compound	symmetry	system	theory	remark	result	observed
HfNb5C6	C2/m	interstitial F	r2SCAN meta-GGA	-	net cell magnetic moment change ΔM for one added F atom 0.00 Bohr magnetons	-
NiYZn(112) surface	No. 62	spin polarisation off	r2SCAN meta-GGA	-	surface energy σ 1.37 J m-2	-
HfGeO4	I41/a	element: O, temperature: 1200, vacancies: 2	PET-MAD, by classical dynamics	an upper limit	log10 of the O tracer diffusion coefficient (or its upper bound) at 1200 K with 2% O vacancies, from MD with a universal interatomic potential -8.16 cm²/s; log₁₀ σ_O (ionic, 1200 K, 2% of O sites vacant, universal-potential MD, value or upper limit) -2.36 S/cm	-
Be3Te4Zn	No. 215	-	the study of doping limits (r2SCAN+rVV10, against HSE06's band edges)	-	n-type doping limit below the conduction band minimum 0.81 eV; p-type Fermi level limit above Ev -0.82 eV	-
GeLa	No. 62	-	r2SCAN meta-GGA	-	density 6.51 g/cm^3; ΔE vs. competing phases 14 meV atom⁻¹; atomisation energy per atom 4.83 eV per atom; DOS at EF 0.74 per eV per atom	-
chalcopyrite ZnSiP2	I-42d	-	the study of doping limits (r2SCAN, against HSE06's band edges)	-	n-type doping limit below the conduction band minimum -0.065 eV; p-type Fermi level limit above Ev -0.08 eV	-
MoNb	No. 227	-	r2SCAN meta-GGA	-	heat of formation -0.09 eV per atom	-
Cu2HgGeSe2S2	C2	-	HSE06 hybrid DFT	-	calculated Eg 0.75 eV	-
GaIn7S48Sc24	No. 146	-	r2SCANh	-	magnetic moment 0.00 μB per atom	-
Se4SiSr2	No. 40	-	r2SCAN+rVV10	-	magnetic moment 0.00 μB per atom	-
Zn3TeSe2	Cc	-	HSE06+D3	-	atomic volume 23.9 Å³ per atom	-
orthorhombic CrNdO3(121) surface	-	-	HSE06, as a correction to r2SCAN+U+rVV10	4f levels left out	HSE06 ionization potential 6.53 eV; electron affinity χ calculated with HSE06 2.12 eV	-
Ca6Zn23	No. 225	-	r2SCAN+rVV10	-	density 5.75 g/cm^3; ΔE vs. competing phases 23 meV atom⁻¹; atomisation energy per atom 2.04 eV per atom; DOS at EF 0.27 per eV per atom	-
Ga3HfNi12(110) surface	No. 229	-	r2SCAN meta-GGA	-	surface energy σ 2.27 J m-2	-
Ca6HfO8(111) surface	No. 225	-	r2SCAN+rVV10	-	surface energy σ 1.76 J m-2	-
Au2O4Sr	No. 88	-	r2SCAN meta-GGA	-	electronic dielectric constant 5.84; lowest zone-center optical phonon frequency 104 1/cm; maximum phonon frequency ω_max at Γ (with NAC) 674 1/cm	-
Lu	No. 194	-	r2SCAN+rVV10	-	atomic volume 28.8 Å³ per atom	volume = 29.50 Å³/atom (diffraction)
NaO8Ta3	No. 72	-	G0W0 with spin-orbit coupling	-	calculated Eg 4.51 eV	-
GeO24Si5Zn12	No. 1	-	r2SCANh	-	heat of formation -2.21 eV per atom	-
Ag3CsSe5Tb2	No. 63	V_Ag (q = 0)	r2SCAN+rVV10	4f moments left out	vacancy-induced change in total magnetic moment 0.00 Bohr magnetons	-
Bi2O9W2	No. 60	-	r2SCAN meta-GGA	-	shear modulus μ 52 GPa; E-modulus 125 GPa	-
Ca2In(010) surface	No. 62	-	r2SCAN+rVV10	-	surface energy σ 0.80 J m-2	-
CuGa5O8	No. 216	-	r2SCAN meta-GGA	-	bulk modulus B 188 GPa	-
Pr2Zn	No. 139	-	r2SCAN meta-GGA	4f levels left out	calculated Eg 0.00 eV	-